First-principles data

crystal	symmetry	case	method	remark	energy of formation [eV per atom]	experimental value
C<sub>4</sub>H<sub>8</sub>N<sub>2</sub>Te<sub>4</sub>	C2/m, No. 12	-	MACE-MPA-0 (machine-learned potential)	doubtful: it includes the strain energy of another functional's geometry	0.05	-
Ni<sub>2</sub>GaS<sub>3</sub>	Cm, No. 8	Cm order	WC	doubtful: it includes the strain energy of another functional's geometry	-0.58	-
LiInO<sub>2</sub>	R-3m, No. 166	-	GGA-PBEsol	-	-1.70	-
Ru<sub>7</sub>Ge<sub>4</sub>	Imm2, No. 44	-	MACE-MPA-0 (machine-learned potential)	-	-0.05	-
Mg<sub>2</sub>SnHg<sub>2</sub>Te<sub>5</sub>	R3m, No. 160	-	HSE	doubtful: it includes the strain energy of another functional's geometry	-0.45	-
Hf<sub>2</sub>NbC<sub>2</sub>N	Imm2, No. 44	-	HSE	-	-1.19	-
antiperovskite Yb3AlC	Pm-3m	-	GGA-PBEsol	-	0.13	-
Fe<sub>2</sub>Pt<sub>2</sub>Ni<sub>3</sub>	Cmmm, No. 65	-	MACE-MPA-0 (machine-learned potential)	-	-0.03	-
AuInGeS<sub>4</sub>	I-4, No. 82	-	GAM	-	-0.27	-
CuAgSi4Sb6	Cm	-	r²SCAN	doubtful: it includes the strain energy of another functional's geometry	0.16	-
BaCa<sub>5</sub>O<sub>6</sub>	C2/m, No. 12	-	MS2	doubtful: it includes the strain energy of another functional's geometry	-2.97	-
Mg<sub>5</sub>Lu	P4/mmm, No. 123	-	rSCAN	doubtful: it includes the strain energy of another functional's geometry	-0.02	-
LaZnSb	P63/mmc	-	r2SCAN+SOC	doubtful: it includes the strain energy of another functional's geometry	-0.84	-
BaZn<sub>2</sub>Si	P6<sub>3</sub>/mmc, No. 194	-	r2SCAN+SOC	-	-0.20	-
Mo5Ru3Ni2	Cm	-	r2SCAN+rVV10	-	0.14	-
CdHg4Se3Te2	Cm	-	GGA-PBEsol	-	-0.23	-
CuAsTe	Pbcn	-	PET-OMat-S (machine-learned potential)	-	-0.04	-
Co2FeAl	Fm-3m	-	GGA-PBEsol	-	-0.35	Co2FeAl (alloy, Pm-3m): formation enthalpy = -90 kJ/mol, or -0.2332 eV/atom (298 K, high-temperature direct synthesis calorimetry)
CuPS<sub>3</sub>	P4<sub>2</sub>/mnm, No. 136	-	GGA-PBEsol	-	-0.27	-
BaPdAuGa	R3m, No. 160	-	optPBE-vdW	-	-0.66	-
Co<sub>3</sub>Pt<sub>5</sub>	P4/mmm, No. 123	-	r²SCAN	-	-0.16	-
SrLi<sub>2</sub>O<sub>2</sub>	I4<sub>1</sub>/amd, No. 141	-	GGA-PBEsol	-	-2.08	-
RuSbP	Pmn2<sub>1</sub>, No. 31	-	DFT-LDA	doubtful: it includes the strain energy of another functional's geometry	-0.42	-
Y<sub>3</sub>Sb<sub>2</sub>Se	Immm, No. 71	-	GGA-PBEsol	-	-1.44	-
LuCu6N8	Fm-3m	-	HSE	-	0.91	-
CdGeGa2O5	P3m1, No. 156	-	r2SCAN+rVV10	-	-1.47	-
Zr<sub>3</sub>Nb<sub>3</sub>Ge<sub>2</sub>Si	P-62m, No. 189	-	r²SCAN	-	-0.52	-
HfOs<sub>4</sub>Zn<sub>2</sub>Ge	P4/mmm, No. 123	-	r²SCAN	-	0.01	-
Ca<sub>3</sub>Fe<sub>2</sub>O<sub>5</sub>Cl<sub>2</sub>	I4/mmm, No. 139	-	r²SCAN	-	-2.44	-
Y4Ga3Sn	Pmm2	-	vdW-DF-C09	doubtful: it includes the strain energy of another functional's geometry	-0.75	-
NiAuIn	Imma	-	SCAN+rVV10	doubtful: it includes the strain energy of another functional's geometry	-0.18	-
HfTiZr<sub>4</sub>In<sub>4</sub>	P4/m, No. 83	-	PET-OMat-S (machine-learned potential)	-	-0.13	-